| Crystal | Space group | System | experimental value | Theory | Remark | Average volume per atom [Å³/atom] |
|---|---|---|---|---|---|---|
| orthorhombic ordered InTe0.5Se0.5 | Fmmm | - | - | vdW-DF-cx | - | 30.1 |
| tetragonal CuGa3 | P42/mnm | - | - | HSE06 hybrid DFT | - | 17.9 |
| rhombohedral Nb3CrN4 | R-3m | - | - | r2SCAN meta-GGA | - | 10.3 |
| orthorhombic Sn3N4 | Pnma | - | - | MACE-MPA-0 (machine-learned potential) | - | 12.9 |
| cubic Ta3Os | Pm-3n | +0.75% axial strain in the [110] direction | - | r2SCAN meta-GGA | - | 17.1 |
| tetragonal TaMoCo5Ni | P4/mmm | - | - | DFT (PBEsol) | - | 11.4 |
| tetragonal InN | P42/mnm | ε_biax = -0.5% in the (001) plane | unstrained InN (P63mc): volume 15.39 Å³/atom (diffraction) | TM | - | 16.3 |
| cubic La2Ni2O7 | Fd-3m | - | - | HSE06 hybrid DFT | - | 11.9 |
| VFeRhPt | Pmmm | at 12 GPa | - | MACE-MPA-0 (machine-learned potential) | - | 13.0 |
| trigonal ordered AlP0.375Sb0.625 | P3m1 | - | - | PET-OMAD-S (machine-learned potential) | - | 25.6 |
| Y4Si5Ge | C2/m | +1% uniaxial strain along [001] | - | r2SCAN meta-GGA | - | 20.4 |
| alpha-CO | - | -3.6% axial strain in the [001] direction | - | rev-vdW-DF2 | doubtful: two programs disagree under rev-vdW-DF2 | 20.9 |
| trigonal W2VS5Te | P3m1 | - | - | HSE06+D3(BJ) | - | 17.6 |
| Ta4AlGe | I422 | - | - | r2SCAN meta-GGA | - | 16.8 |
| tetragonal VNi2Zn3 | P4/mmm | - | - | r2SCAN+rVV10 | - | 12.0 |
| MnRh2Se4 | C2/m | - | - | SevenNet-l3i5 (machine-learned potential) | - | 20.5 |
| orthorhombic Ni3Cu3Ga2 | Pmmm | - | - | MACE-MPA-0 (machine-learned potential) | - | 12.0 |
| monoclinic SnPt4S10 | C2/m | at 3 GPa | - | rev-vdW-DF2 | - | 18.0 |
| tetragonal LaIrSiP | P4/nmm | - | - | DFT (PBEsol) | - | 19.4 |
| rhombohedral Zr2Fe3Ni | R-3m | - | - | r2SCAN meta-GGA | not the ground state | 14.7 |
| MgCdSc3Ag | I4/mmm | - | - | r2SCAN meta-GGA | - | 21.5 |
| KCaHgSb | P-43m | - | - | PET-OMat-S+D3(BJ) (machine-learned potential) | - | 30.1 |
| tetragonal Hf3TaNi4 | P4/mmm | - | - | MACE-MPA-0 (machine-learned potential) | - | 15.8 |
| hexagonal Cr4SiN3 | P63/mmc | - | - | PET-OMat-S (machine-learned potential) | not the ground state | 9.7 |